CaO [P63/mmc] | vdW-DF2 (remark: without LO-TO splitting) | highest optical phonon frequency at Γ 373 1/cm; vs experiment: CaO (Fm-3m): highest zone-centre phonon = 295 cm⁻¹ (infrared dielectric response)
Bi2S2Te [C2/m, no. 12], under uniaxial strain of +1.5% in the [100] direction, other dimensions fixed | rVV10 (remark: doubtful: it relaxed to a cell whose proportions differ from the given one's by over 8%; without LO-TO splitting) | highest optical phonon frequency at Γ 221 1/cm
VPd2 [Immm], -2.4% uniaxial strain along [001] | GGA-PBEsol (remark: without LO-TO splitting) | highest optical phonon frequency at Γ 238 1/cm
TiTa2Si6 [C222, no. 21] | PET-MAD-S 1.6 (machine-learned potential) (remark: without LO-TO splitting) | highest optical phonon frequency at Γ 384 1/cm
MgCdZn [Imma] | MACE-MPA-0 (machine-learned potential) (remark: without LO-TO splitting) | highest optical phonon frequency at Γ 216 1/cm
Na3CdF6 [R3, no. 146] | SevenNet-l3i5 (machine-learned potential) (remark: without LO-TO splitting) | highest optical phonon frequency at Γ 329 1/cm
ScGa5N6 [P3m1] | GGA-PBEsol (remark: without LO-TO splitting) | highest optical phonon frequency at Γ 721 1/cm
MgLaNO [P4/mmm, no. 123] | GGA-PBEsol (remark: without LO-TO splitting) | highest optical phonon frequency at Γ 483 1/cm
La2SbTe [P4/mmm, no. 123] | PET-OMat-S (machine-learned potential) (remark: without LO-TO splitting) | highest optical phonon frequency at Γ 143 1/cm
CdSnF6 [P312, no. 149], constrained to the MgSnF6 lattice | r²SCAN (remark: without LO-TO splitting) | highest optical phonon frequency at Γ 644 1/cm
BaMg4Ga2Si [P4/mmm, no. 123] | PET-MAD-S 1.6 (machine-learned potential) (remark: without LO-TO splitting) | highest optical phonon frequency at Γ 279 1/cm
ZnMnSn [P4/nmm, no. 129], constrained to the MgMnSn lattice | r²SCAN (remark: without LO-TO splitting) | highest optical phonon frequency at Γ 162 1/cm
CaZnSn [P63mc] | LDA (remark: without LO-TO splitting) | highest optical phonon frequency at Γ 233 1/cm
Ta2Co [I4/mcm, no. 140], +2% biaxial strain parallel to (110) | GGA-PBEsol (remark: without LO-TO splitting) | highest optical phonon frequency at Γ 311 1/cm
AgBaIrH6 [F-43m] | PBEsol+D3(BJ)-ATM (remark: without LO-TO splitting) | highest optical phonon frequency at Γ 2003 1/cm
Ca2Mg2SiGe [Pmc21] | r²SCAN (remark: without LO-TO splitting) | highest optical phonon frequency at Γ 290 1/cm
AuAgIn3Sn [Pmm2, no. 25], at a pressure of 4.5 GPa | HSE (remark: without LO-TO splitting) | highest optical phonon frequency at Γ 168 1/cm
SnSi6C [P-42m, no. 111] | BLYP (remark: without LO-TO splitting) | highest optical phonon frequency at Γ 503 1/cm
Ta2Ru2NiCo3 [C2/m] | PET-OMat-S (machine-learned potential) (remark: without LO-TO splitting) | highest optical phonon frequency at Γ 274 1/cm
NbCoGa2 [P4/mmm] | HSE (remark: without LO-TO splitting) | highest optical phonon frequency at Γ 246 1/cm
Ti2Bi [I4/mmm, no. 139] | GGA-PBEsol (remark: without LO-TO splitting) | highest optical phonon frequency at Γ 272 1/cm
SnHgSeTe [P63mc, no. 186] | vdW-DF (remark: without LO-TO splitting) | highest optical phonon frequency at Γ 163 1/cm
GaAsS4 [I-4, no. 82] | r²SCAN (remark: without LO-TO splitting) | highest optical phonon frequency at Γ 408 1/cm
CsCl-type RhZn, constrained to the RhAl lattice | HSE (remark: without LO-TO splitting) | highest optical phonon frequency at Γ 238 1/cm